monoclinic Ti$_6$Zn$_4$AlCd (space group C2/m)
functional: PET-OMat-S (machine-learned potential)
shear modulus (Hill average): 44.28 GPa
Young's modulus (Hill average): 116.2 GPa
highest zone-centre vibration of the computed cell: 314.7 cm⁻¹
energy of mixing from Ti3Zn2Cd and Ti3Zn2Al in the Cmmm structure: 2.867 meV/atom
Poisson's ratio (Hill average): 0.313
longitudinal speed of sound in a polycrystal: 5.258 km/s

B2 YZn (space group Pm$\bar{3}$m), pressure: 2 GPa
functional: PET-OMAD-S (machine-learned potential)
shear modulus (Hill average): 32.00 GPa
Young's modulus (Hill average): 82.76 GPa
elastic constant C11: 90.32 GPa
elastic constant C12: 54.94 GPa
elastic constant C44: 47.55 GPa
Poisson's ratio (Hill average): 0.293
lab value: YZn (Pm-3m) at ambient pressure: C11 = 99.7 GPa (single crystal, single-crystal measurement), C12 = 46.5 GPa (single crystal, single-crystal measurement), C44 = 47.3 GPa (single crystal, single-crystal measurement)